Computed values

| Compound | Symmetry | Case | Method | Remark | Result | experiment |
|---|---|---|---|---|---|---|
| Cu<sub>2</sub>PbS<sub>2</sub>Te | Imm2 | - | r2SCAN | doubtful: it relaxed to a cell whose proportions differ from the given one's by over 8% | density of states within about 0.2 eV of the Fermi level 0.772 states/eV per atom | - |
| MnCo4Ni4 | I4/mmm | - | LDA | - | density of states within about 0.2 eV of the Fermi level 1.515 states/eV per atom; spin polarisation near the Fermi level -28.03 %; largest spin moment on one atom 2.515 μB | - |
| ZnHfSe<sub>3</sub> | R-3 | under 6 GPa pressure | mBJ | - | electron effective mass 0.72 m_e | - |
| Zr<sub>2</sub>MnIr<sub>2</sub>RuAl<sub>2</sub> | P-4m2 | - | r2SCAN | - | density of states within about 0.2 eV of the Fermi level 0.535 states/eV per atom; spin polarisation near the Fermi level -46.53 %; largest spin moment on one atom 3.687 μB | - |
| L12 TiPd<sub>3</sub> | - | ε<sub>biax</sub> = -1% in the (111) plane | r2SCAN | - | volume 14.6 Å³/atom | unstrained TiPd3 (Pm-3m): volume = 13.94 Å³/atom (diffraction) |
| GeSiC | Ima2 | under 1.5 GPa pressure | GFN1-xTB (tight binding) | - | density of states within about 0.2 eV of the Fermi level 0.396 states/eV per atom | - |
| AgPbOBr | P4/nmm | - | r2SCAN+rVV10 | - | lattice constant a 3.914 Å; lattice constant c 13.80 Å; density 6.456 g/cm³; mean distance to the nearest neighbour 2.545 Å; shortest distance from O to its first shell of neighbours 2.304 Å; longest distance from O to its first shell of neighbours 2.304 Å | - |
| MnTaSe<sub>3</sub> | P2<sub>1</sub>/m | under 2 GPa pressure | LDA | - | magnetic moment 0.00 μB/atom | - |